First-principles data

According to PET-OMAD-S (machine-learned potential), Al2NP [R3m] has a compression modulus of 115 GPa. According to DFT-HSE06, AuBr [I41/amd] (at 2 GPa) has a calculated smallest valence-to-conduction band gap at the same k-point of 2.008 eV. At the DFT (LDA) level, InAl2GaS6 [R3] (+1.2% (11-20) biaxial strain) shows a mh* (harmonic average over directions) of 0.608 m_0, an E_strained − E_unstrained of 2.525 meV/atom and an average in-plane stress (tensile positive) of 1.969 GPa. According to DFT-PBEsol, tetragonal perovskite PbTiO3 (+3% (110) biaxial strain) has a lowest ω_opt(Γ) (< 0 if imaginary) of 82.42 cm^-1, a direction-averaged optical dielectric constant of 6.850 and a direction-averaged n(0) of 2.617. As measured, unstrained PbTiO3 (P4mm) has an electronic permittivity of 6.25 and a refractive index of 2.668 (ceramic, at 633 nm). According to GW (G0W0@PBE), MgZnO2 [R3m] (-4.5% (0001) biaxial strain) has a calculated band gap of 3.36 eV. Measurements on Mg0.5Zn0.5O (alloy) find a band gap of 4.5 eV (film, metastable solid solution). At the DFT-PBEsol level, MgSnPbBr6 [P312] (pressure: 2 GPa) shows a cell length a of 7.027 angstrom, a c-axis length of 6.208 angstrom, a density of 5.190 g/cm³, an average nearest-neighbor distance of 2.710 angstrom, a shortest Pb nearest-neighbour distance of 2.963 angstrom and a longest Pb–X distance (X = first-shell neighbor) of 2.963 angstrom. According to DFT-r2SCAN, K2Mn3PdO6 [R-3m] has a highest spin magnetic moment among all atomic sites of 3.480 μB. According to DFT-PBE, La3Ti2N3O4 [I-4m2] (-1.5% biaxial strain in the (001) plane) has a volume per atom of 13.4 A^3/atom. According to HSE06@PBE, SnS2 [Fd-3m] (+0.75% (001) biaxial strain) has a calculated smallest valence-to-conduction band gap at the same k-point of 2.043 eV. Experimentally, unstrained SnS2 (CdI2 type, P-3m1) has a smallest direct gap of 2.88 eV (single crystal, forbidden direct transitions, optical absorption). At the HSE03 level, GeSi2C3 [P63mc] shows a calculated smallest valence-to-conduction band gap at the same k-point of 4.017 eV. According to mBJ, MgHfO3 [I4/mcm] has a calculated band gap of 4.40 eV. At the rVV10 level, ScNbSn2F6 [Amm2] shows a calculated band gap of 0.00 eV. At the DFT-PBEsol level, ScTaGa2 [Pmm2] shows a volume per atom of 17.7 A^3/atom. At the DFT-PBE level, AgH4GaO4 [P2/m] shows a CBM effective mass of 0.36 m_0. At the DFT-PBEsol level, Hg2ZnS3 [I-4m2] shows a c44 of 29.05 GPa, a Hill-averaged Poisson ratio of 0.360, an aggregate compressional wave velocity VP of 3.712 km/s, an aggregate shear-wave velocity VS of 1.735 km/s and a θD from the mean sound velocity of 203.8 K. According to PET-MAD-S 1.6 (machine-learned potential), Rb4GaTaF12 [P-3m1] has a volume per atom of 17.0 A^3/atom. According to PBE+U, KCoFeF6 [P321] has a cell length a of 9.225 angstrom and a c-axis length of 5.446 angstrom. According to DFT-r2SCAN, LaBiAl2O6 [P4/mmm] has a volume per atom of 10.7 A^3/atom. At the DFT-PBE level, TiMoN2 [P-6m2] (+1.2% uniaxial deformation along [1-100]) shows a DOS near EF (about ±0.2 eV) of 0.619 states/eV per atom, an avg. Fermi velocity vF of 2.555 10⁵ m/s, an E_strained − E_unstrained of 1.750 meV/atom and a uniaxial stress (tension positive) of 5.007 GPa. At the MACE-MPA-0+D3(BJ) (machine-learned potential) level, Zr3TiO8 [P-4m2] shows an E_form of -3.40 eV/atom. According to DFT-r2SCAN, Hf2WMo3N6 [P3m1] (pressure: 4 GPa) has a DOS near EF (about ±0.4 eV) of 0.339 states/eV per atom. At the SevenNet-l3i5 (machine-learned potential) level, SnSiO4 [C2221] (+2.4% uniaxial deformation along [100]) shows a volume per atom of 17.9 A^3/atom. At the r²SCAN+SOC level, Sb [Pm-3m] shows a calculated band gap of 0.00 eV. As measured, Sb (amorphous) has a band gap of 0.1 eV. According to DFT-PBE, ScZnTlC2 [P-4m2] (remark: doubtful) has a DOS near EF (about ±0.2 eV) of 0.216 states/eV per atom. According to revPBE, SrCaZr2O6 [P4/mmm] (remark: doubtful) has a mh* (harmonic average over directions) of 1.307 m_0. At the rSCAN level, NaTl-type LiIn (remark: doubtful: it includes the strain energy of another functional's geometry) shows an E_form of -0.35 eV/atom. According to DFT-r2SCAN, A15 Nb3Al [Pm-3n] (-0.5% (110) biaxial strain) has a DOS near EF (about ±0.2 eV) of 1.335 states/eV per atom and an average in-plane stress (tensile positive) of -0.084 GPa. According to revPBE, β-LiAl [Fd-3m] has a lowest ω_opt(Γ) (< 0 if imaginary) of 269.2 cm^-1. At the DFT (LDA) level, pyrargyrite Ag3SbS3 (+2.4% (0001) biaxial strain) shows a CBM effective mass of 0.43 m_0. At the DFT-PBEsol level, FeCoPt [Imm2] shows a net magnetization of 1.59 μB per atom. At the HSE06@PBE level, rhombohedral perovskite KNbO3 shows a calculated band gap of 4.27 eV. According to HSE06@PBE, MgZn2O3 [Cm] has a calculated band gap of 3.15 eV. Experimentally, MgZn2O3 (alloy, P63mc) has a band gap of 3.99 eV (film, optical transmission).